DFT results

HfZrTi2Si4 [Pm] was studied in DFT-PBE, where its DOS near E_F (about ±0.2 eV) equals 0.295 states/eV per atom.

Within DFT-PBE, La2CoNi [R3m] is found to have a DOS near E_F (about ±0.2 eV) of 1.225 states/eV per atom.

In experiments on GaFe3 (Fm-3m), the ordered moment is 1.5 μB (for Fe, 298 K, site A). D03 GaFe3 was studied in r²SCAN+rVV10, where its DOS near E_F (about ±0.2 eV) equals 0.920 states/eV per atom, its ⟨v_F⟩ equals 2.980 10⁵ m/s, its spin polarization near the Fermi level equals -62.44 % and its largest single-site spin moment (m_max) equals 2.510 μB.

Ta2VC3 [Immm] was studied in DFT-r2SCAN, where its DOS near E_F (about ±0.2 eV) equals 0.424 states/eV per atom.

Within DFT (LDA), NiFe5 [P-6m2, no. 187] (in the Ru5Ni lattice) is found to have a DOS near E_F (about ±0.2 eV) of 1.510 states/eV per atom, a spin polarization near the Fermi level of -67.93 % and a largest single-site spin moment (m_max) of 2.625 μB.

Within DFT-PBEsol, Cd2BaS3 [Cmmm, no. 65] (in the SrCd2S3 lattice) is found to have a DOS near E_F (about ±0.2 eV) of 0.128 states/eV per atom.

CrTi2N3 [P-3m1, no. 164] (+6.75% shear, axes [1-100] and [0001]) was studied in SCAN, where its DOS near E_F (about ±0.2 eV) equals 0.357 states/eV per atom, its spin polarization near the Fermi level equals -1.32 % and its largest single-site spin moment (m_max) equals 2.617 μB.

NbZrSi2 [Pmmm, no. 47] (under 7.5 GPa) was studied in LDA (VWN), where its DOS near E_F (about ±0.2 eV) equals 0.550 states/eV per atom.

Within DFT-r2SCAN, SnInAg7Au [Pm, no. 6] (uniaxial strain ∥ [001]: +1.6%, transverse dimensions constant) is found to have a DOS near E_F (about ±0.2 eV) of 0.295 states/eV per atom, a strain energy E_s of 1.329 meV/atom and a stress along the uniaxial loading direction (positive for tension) of 1.377 GPa.

Within DFT-r2SCAN, MoZr3N4 [Cmmm, no. 65] is found to have a DOS near E_F (about ±0.2 eV) of 0.265 states/eV per atom.

Experiment gives Re (hcp, P63/mmc) a shear modulus of 179 GPa (298 K) and a Young's modulus of 460 GPa (293 K). Within DFT-PBEsol, fcc Re is found to have a DOS near E_F (about ±0.2 eV) of 0.855 states/eV per atom, a ⟨v_F⟩ of 7.346 10⁵ m/s, a Voigt–Reuss–Hill shear modulus of 194.9 GPa, an E_VRH of 501.6 GPa, an elastic constant C11 of 592.4 GPa and an elastic constant C12 of 291.2 GPa.

Within DFT (LDA), NiCu3Al3 [Cm] (-2.25% uniaxial strain along [010]) is found to have a DOS near E_F (about ±0.2 eV) of 0.246 states/eV per atom.

Sn3Sb [Pmmm] was studied in AM05, where its DOS near E_F (about ±0.2 eV) equals 0.542 states/eV per atom.

BaZnCd2O4 [P4/mmm] was studied in DFT-PBE, where its DOS near E_F (about ±0.2 eV) equals 0.102 states/eV per atom.

When FeNi3 (Pm-3m) is measured, the ordered moment is 2.97 μB (for Fe, neutron diffraction). FeNi3 [Pmmn, no. 59] was studied in DFT (LDA), where its DOS near E_F (about ±0.2 eV) equals 0.938 states/eV per atom, its spin polarization near the Fermi level equals -61.61 % and its largest single-site spin moment (m_max) equals 2.674 μB.

Within DFT-PBEsol, Ni2SeO [P4/mmm, no. 123] is found to have a DOS near E_F (about ±0.2 eV) of 0.900 states/eV per atom, a ⟨v_F⟩ of 4.479 10⁵ m/s, a spin polarization near the Fermi level of -5.94 % and a largest single-site spin moment (m_max) of 0.434 μB.